Calculated properties

Q: What does DFT (r2SCAN) give for a film with its surfaces parallel to the (10-10) planes of GdPt2In (approximately 8 Å thick, with La on the outermost Gd sites)?
A: The total magnetic moment per atom is 0.9 μB per atom.

Q: What does DFT (r2SCAN) give for a neutral titanium monovacancy in TiNbAlN (space group P-6m2, No. 187) (cell size N_atoms = 32)?
A: The mean outward relaxation of the nearest neighbours around the defect is 0.042 Å and the largest displacement magnitude among host-lattice atoms is 0.068 Å.

Task: estimate the hybrid DFT (HSE06) result for a (10-10)-oriented surface of YRuCo2Ga4 (space group R-3m, No. 166) (slab thickness = 4.7 Å).
Answer: total magnetic moment per atom 0.4 μB per atom

Task: estimate the vdW-DF-cx result for a (110)-oriented surface of InGa2Sb3 (space group Cmc2_1, No. 36) (slab thickness = 4.3 Å).
Answer: valence band maximum below the vacuum level 5.0 eV

Q: What does DFT (r2SCAN) give for neutral interstitial platinum in Sr3NiPtO6 (space group R-3c, No. 167) (cell size N_atoms = 44)?
A: The largest displacement magnitude among host-lattice atoms is 0.856 Å.

Q: What does DFT-LDA give for a copper-for-palladium substitution in Sc4RhPd2Ga (space group R-3m, No. 166) (substitution level 1/8) (remark: doubtful: it includes the strain energy of another functional's geometry)?
A: The substitutional energy is 1.2 eV.

Task: estimate the DFT (r2SCAN) result for a film with its surfaces parallel to the (101) planes of Mg4GaSn (parent-cubic {111} orientation, thickness of about 11 Å, with replacement of the outermost magnesium by cadmium).
Answer: theoretical E_gap 0.0 eV

Task: estimate the DFT-LDA result for a (010)-oriented surface of BeHgS2 (space group Pmn2_1, No. 31) (slab thickness = 7.6 Å).
Answer: electron affinity 4.4 eV

Task: estimate the DFT (PBEsol) result for MnCoGe (space group P6_3/mmc, No. 194).
Answer: length of lattice vector a 4.030 Å, unit cell dimension c 5.032 Å, D_calc 8.753 g/cc, average nearest-neighbor distance 2.390 Å and closest atom–atom distance 2.327 Å
Experimentally, it has a = 4.067, c = 5.284 Å (neutron diffraction).

Task: estimate the hybrid DFT (HSE06) result for an aluminum-for-tin substitution in Ba2TiSnO6 (space group Fm-3m, No. 225) (substitution level 1/4).
Answer: theoretical largest gap near EF 4.246 eV, theoretical energy gap between occupied and unoccupied states 0.000 eV, net μ_spin per cell 0.982 μB and maximum atom-resolved spin moment 0.112 μB

Q: What does DFT (r2SCAN) give for ordered ZnS0.25Se0.5Te0.25 (space group Amm2, No. 38)?
A: The harmonic mean of the directional hole effective masses is 0.277 m_e.

Task: estimate the PET-OMAD-S (machine-learned potential) result for a (100)-oriented surface of MgZrRh (space group P4/nmm, No. 129) (slab thickness = 16.2 Å).
Answer: surface energy γ 1.8 J/m^2

Task: estimate the DFT (r2SCAN) result for neutral antisite zinc on the copper sublattice (5-fold site) in La3Cu4Zn7 (space group C2/m, No. 12) (vs. pure elements, 28 atoms/cell).
Answer: formation enthalpy -0.2 eV

Task: estimate the hybrid DFT (HSE06) result for a rubidium-for-potassium substitution in a sheet of KOsOCl4 (substitution level 1/4) (remark: doubtful).
Answer: net μ_spin per cell 4 μB

Q: What does DFT (PBEsol) give for a neutral Ru vacancy (4-fold site) in ZrRu6P4 (space group P-6m2) (33-atom cell, from the pure elements)?
A: The formation enthalpy is 1.6 eV.

Q: What does DFT (PBEsol) give for a ruthenium-for-cobalt substitution (13-fold site) in Fe4Co2PdNi (space group P4mm, No. 99) (with 25% ruthenium)?
A: The maximum atom-resolved spin moment is 2.702 μB.

Q: What does hybrid DFT (HSE06) give for Ga3B3NAs5 (space group P2)?
A: The theoretical largest gap near EF is 0.582 eV and the theoretical energy gap between occupied and unoccupied states is 0.582 eV.

Q: What does r2SCAN+D3(BJ) give for a nanosheet of rhombohedral As2Te3 (1 ML)?
A: The electron affinity is 4.2 eV.

Q: What does hybrid DFT (HSE06) give for the (110) surface of InNiSb (space group F-43m) (4.4 Å film)?
A: The theoretical E_gap is 0.0 eV.

Task: estimate the TM result for a copper-for-tin substitution in ilmenite-type CaSnO3 (substitution level 1/6).
Answer: net μ_spin per cell 1 μB and maximum atom-resolved spin moment 0.441 μB

Task: estimate the DFT (r2SCAN) result for a (110)-oriented surface of Sc3BC3 (space group P4/mmm, No. 123) (slab thickness = 7.0 Å).
Answer: theoretical E_gap 0.0 eV

Q: What does r2SCAN+rVV10 give for In2SSe2 (space group C2/m, No. 12)?
A: The conduction-band effective mass is 0.15 m_e.

Task: estimate the r2SCAN+rVV10 result for a (100)-oriented surface of Co8Pt3 (space group C2/m, No. 12) (slab thickness = 11.7 Å).
Answer: total magnetic moment per atom 1.5 μB per atom

Task: estimate the hybrid DFT (HSE06) result for Mg4CdBeS3Te3 (space group Cm, No. 8).
Answer: strong-absorption onset (α = 10 μm⁻¹) 4.199 eV, power reflection coefficient at 589 nm 16.50 %, n at 589 nm 2.368, absorption index k at 589 nm 0.000, n at 193 nm 2.429 and absorption index k at 193 nm 1.917